First-principles data

BaSeBr [Immm, no. 71]
functional: PET-OMAD-S+D3(BJ) (machine-learned potential)
volume per atom: 33 Å³ per atom

Mo$_{10}$AlSn [C2/m, no. 12]
functional: SCAN+rVV10
volume per atom: 16 Å³ per atom

Cd$_3$Hg$_2$Se$_2$Te$_3$ [R3m, no. 160]
functional: HISS
volume per atom: 32 Å³ per atom

CuInSn [R$\bar{3}$m, no. 166]
functional: r²SCAN+D3(BJ)-ATM
volume per atom: 21 Å³ per atom

Cs2AcLaSe2S2 [P2/m]
functional: TM
volume per atom: 35 Å³ per atom

Ba$_2$AlAu [Amm2, no. 38]
functional: r2SCAN
volume per atom: 36 Å³ per atom

RbKZn$_2$As$_2$ [P$\bar{3}$m1, no. 164]
functional: PET-OMat-S (machine-learned potential)
volume per atom: 28 Å³ per atom

MoWGe$_4$ [Cmmm, no. 65]
functional: PET-OMat-S (machine-learned potential)
volume per atom: 15 Å³ per atom

HfSnPtSe6 [R3], at 3 GPa
functional: HSE06+D3(BJ)
volume per atom: 22 Å³ per atom

LaAu$_2$Zn$_2$ [I4/mmm, no. 139], +0.5% uniaxial strain parallel to [001]
functional: r2SCAN
volume per atom: 21 Å³ per atom

yttrium indate [R3c, no. 161]
functional: r2SCAN
volume per atom: 14 Å³ per atom
experimental value: YInO3 (P63cm): volume 13.86 Å³/atom (diffraction)

BaSrPtSi [R3m]
functional: PBEsol
volume per atom: 33 Å³ per atom

Lu2PdPtP2 [Cm]
functional: PBEsol
volume per atom: 18 Å³ per atom

Hf$_5$Pt$_3$ [P$\bar{4}$m2, no. 115]
functional: r²SCAN-L
volume per atom: 19 Å³ per atom

cubic Pt$_3$Al, biaxially strained by -1.6% in the (110) plane
functional: HISS+SOC
volume per atom: 14 Å³ per atom

Sr$_4$SnGeO$_8$ [C2/m, no. 12]
functional: SevenNet-0 (machine-learned potential)
volume per atom: 14 Å³ per atom